sodium molybdate (Na2MoO4) (space group Cmcm) by GGA-PBE -> lowest optical phonon at the zone centre (negative if imaginary) 40.01 cm⁻¹
NbIr6Ge6 (space group P6/mmm) by RPBE -> calculated band gap 0.00 eV
platinum (Pt) (space group Fm-3m) by r²SCAN -> elastic constant C44 53.76 GPa, Poisson's ratio (Hill average) 0.415, longitudinal speed of sound in a polycrystal 4.001 km/s, transverse speed of sound in a polycrystal 1.521 km/s, elastic Debye temperature 206.8 K; vs experiment: C44 76 GPa (fcc), Poisson's ratio 0.38 (fcc), longitudinal speed of sound 4.08 km/s (polycrystal), transverse speed of sound 1730 m/s, or 1.73 km/s (293 K), Debye temperature 240 K (calorimetric, low-temperature limit)
InGaNAs (space group P3m1) by GGA-PBEsol -> density of states within about 0.2 eV of the Fermi level 0.125 states/eV per atom
3C-silicon carbide by GGA-PBEsol -> volume 10.4 Å³ per atom; vs experiment: volume 10.35 Å³/atom (diffraction)
RbYCdN2 (space group Ima2) by GGA-PBE -> electron effective mass 0.28 electron masses
Mg2EuPd3In (space group Pmmn) by PBE+U -> formation energy -0.56 eV per atom
Ta2MoOs (space group Fm-3m), +1.5% biaxial strain in the (001) plane by SevenNet-l3i5 (machine-learned potential) -> volume 16.6 Å³ per atom
MgY2GeS6 (space group P-6m2) by GGA-PBE -> density of states within about 0.2 eV of the Fermi level 0.442 states/eV per atom
SrCaSn2O6 (space group I-42m), on the lattice of SrCaRu2O6 by GGA-PBEsol -> mean distance to the nearest neighbour 2.066 Å, mean distance from the Sn site to its 6 nearest neighbours 1.987 Å
YAuH2O4 (space group Pm) by GGA-PBE -> lattice constant a 4.670 Å, lattice constant b 3.678 Å, lattice constant c 5.201 Å, density 6.559 g/cm³, mean distance to the nearest neighbour 1.453 Å, β of the conventional cell 94.27 °
Cd7ZnSe8 (space group P3m1) by GGA-PBEsol -> formation energy -0.56 eV per atom
Ca3MgO4 (space group P4/mmm) by LDA -> volume 12.4 Å³ per atom
NaLi2Cr6O12 (space group P-3) by PBE+U -> calculated gap between filled and empty bands at the mesh's k-points, which can be wider than the band gap (0 if under 0.1 eV) 0.00 eV
In2Ga2S2TeSe (space group P3) by PBE+D3(BJ) -> volume 26.7 Å³ per atom
WReS2Se2 (space group P-6m2) by GGA-PBE -> magnetic moment 0.09 μB per atom